ZnGa2GeN4 (Pm), on the lattice of ZnAl2GeN4 by LC-ωPBE => theoretical smallest direct gap 8.021 eV; vs expt.: unstrained ZnGa2GeN4 (alloy, P63mc): band gap = 3.02 eV
Ba₄Te₃Se (Pm-3m) by GW (G₀W₀@HSE06) => theoretical smallest direct gap 3.038 eV
Rb₂I₂BrCl (Cm), +2.25% shear deformation between [001] and [010] by HSE06 hybrid DFT => theoretical smallest direct gap 3.014 eV
MgHg₄STe₄ (I-4m2), under an applied pressure of 4.5 GPa by HISS+SOC => theoretical smallest direct gap 0.813 eV
TiSiO4 (I-4), -1% biaxial strain in the (001) plane by PBEsol+U => theoretical smallest direct gap 4.548 eV
LaCO (C2/m) by DD-RSH-CAM => theoretical smallest direct gap 5.477 eV
RuTe2 (Pa-3) by HSE06 hybrid DFT => theoretical smallest direct gap 1.028 eV
MgYNO (P4/mmm) by HSE06 hybrid DFT => theoretical smallest direct gap 2.219 eV